Calculated properties

Within r²SCAN, of the electrons alone, at long wavelengths, Ra4Ba2Hf5TiO18 (P-3m1) is found to have a birefringence magnitude of 0.005 and a refractive index of 2.148. Within r²SCAN, of the electrons alone, at long wavelengths, LaYGa2O6 (R3, no. 146) is found to have a birefringence magnitude of 0.062 and a refractive index of 2.100. pyrochlore yttrium dititanate was studied in r²SCAN, of the electrons alone, at long wavelengths, where its birefringence magnitude equals 0.000 and its refractive index equals 2.319. Measurements on it find a refractive index of 2.34 (quoted bulk value). Within r²SCAN0, of the electrons alone, at long wavelengths, K2HfO3 (Cmcm, no. 63) is found to have a birefringence magnitude of 0.081 and a refractive index of 1.641. ScSbS3 (Pnma) was studied in r²SCANh, of the electrons alone, at long wavelengths, where its birefringence magnitude equals 0.082 and its refractive index equals 2.937. HfW2O8 (C2/c) was studied in r²SCANh, of the electrons alone, at long wavelengths, where its birefringence magnitude equals 0.131 and its refractive index equals 2.066. InTaO2F4 (P21/c, no. 14) was studied in HSE06, of the electrons alone, at long wavelengths, where its birefringence magnitude equals 0.303 and its refractive index equals 1.723. MgTiAs2O6 (P3m1, no. 156) was studied in r²SCAN, of the electrons alone, at long wavelengths, where its birefringence magnitude equals 0.255 and its refractive index equals 2.086. rock salt manganese(II) sulfide was studied in HSE06, on the structure from r²SCAN+rVV10, of the electrons alone, at long wavelengths, where its birefringence magnitude equals 0.000 and its refractive index equals 2.663. As measured, it has a refractive index of 2.7 (alabandite, at 671 nm). Within r²SCAN, of the electrons alone, at long wavelengths, Te2SeO7 (Pmn21, no. 31) is found to have a birefringence magnitude of 0.024 and a refractive index of 1.993. Zn4Ta2O9 (P-3c1, no. 165) was studied in r²SCANh, of the electrons alone, at long wavelengths, where its birefringence magnitude equals 0.074 and its refractive index equals 2.060. Li6Mg3CrGe2O12 (P1, no. 1) was studied in HSE06, on the structure from r²SCAN+U, of the electrons alone, at long wavelengths, where its birefringence magnitude equals 0.018 and its refractive index equals 1.688. Within HSE06, on the structure from r²SCAN+U, of the electrons alone, at long wavelengths, V3MoO6 (R3, no. 146) is found to have a birefringence magnitude of 0.139 and a refractive index of 2.557. Within HSE06, of the electrons alone, at long wavelengths, Zr3N4 (Pnma) is found to have a birefringence magnitude of 0.136 and a refractive index of 2.946. Measurements on Zr3N4 (phase not stated) find a refractive index of 3.2. Within r²SCAN, of the electrons alone, at long wavelengths, wurtzite lithium fluoride (P63mc, no. 186) is found to have a birefringence magnitude of 0.004 and a refractive index of 1.353. Experiment gives LiF (Fm-3m) a refractive index of 1.38 (at 540 nm). Within r²SCAN, of the electrons alone, at long wavelengths, Mg3Al2Si3O12 garnet is found to have a birefringence magnitude of 0.000 and a refractive index of 1.707. Experimentally, it has a refractive index of 1.71 (pyrope, natural gem variety (Cape ruby)). Within HSE06, on the structure from r²SCAN+rVV10, of the electrons alone, at long wavelengths, Mn6Sb2S9 (P-31m) is found to have a birefringence magnitude of 0.024 and a refractive index of 3.124. Within r²SCANh, of the electrons alone, at long wavelengths, MgIn2GeN4 (Pc, no. 7) is found to have a birefringence magnitude of 0.045 and a refractive index of 2.353. HgSiO3 (P63/m, no. 176) was studied in r²SCAN0, of the electrons alone, at long wavelengths, where its birefringence magnitude equals 0.199 and its refractive index equals 1.579. Within HSEsol, of the electrons alone, at long wavelengths, ZnAl3As3S (Pmn21, no. 31) is found to have a birefringence magnitude of 0.022 and a refractive index of 2.760. Within r²SCAN, of the electrons alone, at long wavelengths, Mg2Si5O12 (P2/c, no. 13) is found to have a birefringence magnitude of 0.011 and a refractive index of 1.609. Within HSEsol, of the electrons alone, at long wavelengths, Nd3AlS6 (Cmc21, no. 36) is found to have a birefringence magnitude of 0.049 and a refractive index of 2.372. CaTa3ON5 (Iba2) was studied in HSE06, of the electrons alone, at long wavelengths, where its birefringence magnitude equals 0.095 and its refractive index equals 2.791. Within HSE06, of the electrons alone, at long wavelengths, TeSeO4 (Pnma, no. 62) is found to have a birefringence magnitude of 0.388 and a refractive index of 1.959. Within HSE06, of the electrons alone, at long wavelengths, KAgTa2N4 (P-3m1, no. 164) is found to have a birefringence magnitude of 0.687 and a refractive index of 2.824. Within HSE06, of the electrons alone, at long wavelengths, Ba2LaAgTi4O12 (I4/mmm, no. 139) is found to have a birefringence magnitude of 0.029 and a refractive index of 2.358. Within r²SCAN, of the electrons alone, at long wavelengths, Pb6ZrTe8 (Fm-3m, no. 225) is found to have a birefringence magnitude of 0.000 and a refractive index of 4.272. Within r²SCAN, of the electrons alone, at long wavelengths, LuB3O6 (Cc, no. 9) is found to have a birefringence magnitude of 0.117 and a refractive index of 1.722. Within HSE06, of the electrons alone, at long wavelengths, TiSn3O8 (Immm, no. 71) is found to have a birefringence magnitude of 0.153 and a refractive index of 2.079. Within r²SCAN, of the electrons alone, at long wavelengths, wurtzite beryllium telluride is found to have a birefringence magnitude of 0.034 and a refractive index of 2.613. Experimentally, BeTe (F-43m) has a refractive index of 2.65 (at 589 nm). MgZnTi2O6 (R3, no. 146) was studied in HSE06, of the electrons alone, at long wavelengths, where its birefringence magnitude equals 0.212 and its refractive index equals 2.107. NaFe3(SO4)2(OH)6 (C2, no. 5) was studied in PBEsol+U, of the electrons alone, at long wavelengths, where its birefringence magnitude equals 0.211 and its refractive index equals 1.957. Measurements on NaFe3(SO4)2(OH)6 (natrojarosite, R-3m) find a refractive index of 1.832 (at 589 nm, in the basal plane).